Computed values

formula	symmetry	method	heat of formation [eV/atom]	experiment
cubic NaSbO₃	Fd-3m, #227	PBE	-1.53	-
α-CoSO₄	-	r2SCAN	-1.41	formation enthalpy -888 kJ/mol (powder, 298.15 K, calorimetry)